Simulation summary

ordered AlP0.5As0.25Sb0.25 (Amm2, no. 38)
functional: rSCAN
theoretical minimum direct band gap: 0.936 eV

Cl6CsSrTl (P312, no. 149)
functional: HSE
theoretical minimum direct band gap: 3.843 eV

BeO2 (Pa-3)
functional: r²SCAN
theoretical minimum direct band gap: 4.941 eV

ordered Hg0.6Cd0.4Se (R3m, no. 160)
functional: r²SCANh
theoretical minimum direct band gap: 0.277 eV

Ag2CdS4Sn (I-42m, no. 121), in the unit cell of Ag2ZnSnS4
functional: HSEsol
theoretical minimum direct band gap: 1.289 eV

F6LiRb2Y (Fm-3m, no. 225)
functional: HSE12
theoretical minimum direct band gap: 9.967 eV

Cs2Mg2O7Si2 (P-31m, no. 162)
functional: GW (G0W0@r²SCAN)
theoretical minimum direct band gap: 7.191 eV

AgF3Na2 (Immm, no. 71)
functional: HSE
theoretical minimum direct band gap: 4.203 eV

As2OSSe (P1, no. 1)
functional: rVV10
theoretical minimum direct band gap: 0.621 eV

15R-SZn
functional: HSEsol
remark: doubtful: a label or description may not fit the structure that was computed
theoretical minimum direct band gap: 3.282 eV
observed: SZn (zincblende, F-43m): band gap 3.66 eV (300 K)

Ca3OSi (Imma, no. 74), -2.4% [010] uniaxial strain
functional: HSE
theoretical minimum direct band gap: 0.376 eV
strain energy: 4.854 meV per atom
uniaxial normal stress (compression negative): -3.182 GPa
observed: unstrained Ca3OSi (Imma): band gap 0.87 eV (powder, diffuse reflectance)

CsRb3TeHI (Imm2), +3% shear strain between [100] and [010]
functional: GGA-PBEsol
theoretical minimum direct band gap: 2.110 eV